DFT results

GGA-PBE gives α-Rh2O3 a lattice constant a of 5.176 Å and a lattice constant c of 14.030 Å. Measurements on Rh2O3 (R-3c) find a = 5.11, c = 13.83 Å (D5_1 type (corundum)).

MS2 predicts that B2 CoAl in Pm-3m has a lattice constant a of 2.837 Å. Measurements on it find a = 2.87 Å (β, cP2).

HSE06+D3 gives monoclinic B3 K1 O5 in #14 a lattice constant a of 9.224 Å, a lattice constant b of 6.621 Å, a lattice constant c of 20.961 Å and a cell angle β of 94.62 degrees.

AM05 predicts that monoclinic Ge1 S3 Sn1 in #14 has a lattice constant a of 7.962 Å, a lattice constant b of 10.470 Å, a lattice constant c of 6.822 Å and a cell angle β of 104.90 degrees. When it is measured, b = 10.22, c = 6.873 Å (on the paper's own axes).

DFT-LDA predicts that orthorhombic Pd3 Si1 in #62 has a lattice constant a of 5.636 Å, a lattice constant b of 7.483 Å and a lattice constant c of 5.247 Å. In the lab, it shows a = 5.735, b = 7.555, c = 5.26 Å (diffraction, on the paper's own axes).

r²SCAN+D3 predicts that D022 VPt3 has a lattice constant a of 3.843 Å and a lattice constant c of 7.867 Å. As measured, it has a = 3.861, c = 7.824 Å (diffraction).

r2SCAN meta-GGA predicts that triclinic Br5 Nb1 in #2 has a lattice constant a of 6.710 Å, a lattice constant b of 7.284 Å, a lattice constant c of 9.844 Å and a cell angle γ of 116.12 degrees.

BLYP predicts that rock-salt NaCl in #225 has a lattice constant a of 5.761 Å. In experiments on it, a = 5.58 Å (fcc, 0 K, extrapolated from room temperature to static limit, zero-point motion removed).

optB88-vdW gives MgIn2S4 in Imma a lattice constant a of 7.703 Å, a lattice constant b of 7.627 Å and a lattice constant c of 10.790 Å.

vdW-DF-cx gives orthorhombic Cl1 O1 Ti1 in #59 a lattice constant a of 3.221 Å, a lattice constant b of 3.989 Å and a lattice constant c of 7.595 Å. Experimentally, Cl1 O1 Ti1 (Pmmn) has a = 3.365 Å (short in-plane axis, on the paper's own axes).

r²SCAN+D4 gives CsCl-type TlI in Pm-3m a lattice constant a of 4.245 Å. Measurements on it find a = 4.2 Å (cP2).

HSE06 hybrid DFT predicts that tetragonal Ag2 K1 S4 Sb1 in #121 has a lattice constant a of 6.808 Å and a lattice constant c of 9.066 Å. Experiment gives Ag2 K1 S4 Sb1 (I-42m) a = 6.886, c = 8.438 Å (crystal structure determination).